YRhIrB2 (#119) by r2SCAN meta-GGA → formation energy -0.77 eV per atom
TiNi4Zn3 (#51) by r2SCAN meta-GGA → formation energy -0.32 eV per atom
PdPtZn2 (#123) by r2SCAN meta-GGA → formation energy -0.62 eV per atom
Ra3P2S8 (#164) by r2SCAN+rVV10 → formation energy -1.48 eV per atom
ZnIn2F4 (#139) by r2SCAN meta-GGA → formation energy -2.07 eV per atom
Ba2CeFeO6 (#225) by r2SCAN+U → formation energy -2.81 eV per atom
C9H9N3O5 (#4) by r2SCAN+rVV10 → formation energy -0.20 eV per atom
Mo4FeB3 (#140) by r2SCAN meta-GGA → formation energy -0.39 eV per atom
ReO2Br2 (#139) by r2SCAN+rVV10 → formation energy -1.12 eV per atom
Rb2NaLiTe2 (#72) by r2SCAN+rVV10 → formation energy -1.22 eV per atom
CoPtSbO6 (#163) by r2SCAN+U → formation energy -1.13 eV per atom
Ba12CaAg5 (#71) by r2SCAN meta-GGA → formation energy -0.13 eV per atom
Tl2VBr5 (#63) by r2SCAN+U+rVV10 → formation energy -0.98 eV per atom
ScSb (Pm-3m) by r2SCAN meta-GGA → formation energy -0.67 eV per atom; vs lab value: ScSb (Fm-3m): formation enthalpy -224 kJ/mol, or -1.161 eV/atom (298 K, direct synthesis calorimetry)
Mn3GeI8 (#166) by r2SCAN+U+rVV10 → formation energy -0.71 eV per atom
GdV2Al20 (#227) by r2SCAN meta-GGA → formation energy -0.21 eV per atom
ScHf2AuN (#123) by r2SCAN meta-GGA → formation energy -1.14 eV per atom
Y2Pd4ZnGa3 (#115) by r2SCAN meta-GGA → formation energy -0.80 eV per atom
Tl2Cu2TiTe4 (#21) by r2SCAN+rVV10 → formation energy -0.45 eV per atom
Ca2Pd6Ge (R-3m) by r2SCAN meta-GGA → formation energy -0.70 eV per atom
U3Tl2Po6 (#12) by r2SCAN+rVV10 → formation energy -0.59 eV per atom
PbY2O2 (#139) by r2SCAN meta-GGA → formation energy -2.80 eV per atom
Cs2RbTlF6 (#225) by r2SCAN meta-GGA → formation energy -2.66 eV per atom
La3ScTe4 (#65) by r2SCAN+rVV10 → formation energy -1.67 eV per atom
AcPO4 (P21/c) by r2SCAN meta-GGA → formation energy -3.33 eV per atom
NdAu2In4 (Pnma) by r2SCAN meta-GGA → formation energy -0.53 eV per atom
Hf2GeC MAX phase by r2SCAN meta-GGA → formation energy -0.89 eV per atom
LaPtGa5 (P4/mmm) by r2SCAN meta-GGA → formation energy -0.60 eV per atom
SrCu2SiSe4 (#23) by r2SCAN meta-GGA → formation energy -0.84 eV per atom
Li3HfV2Se6 (C2/m) by r2SCAN meta-GGA → formation energy -1.34 eV per atom
Y3Ag2Sn4 (#12) by r2SCAN meta-GGA → formation energy -0.59 eV per atom
CuAu4Si (#2) by r2SCAN meta-GGA → formation energy 0.00 eV per atom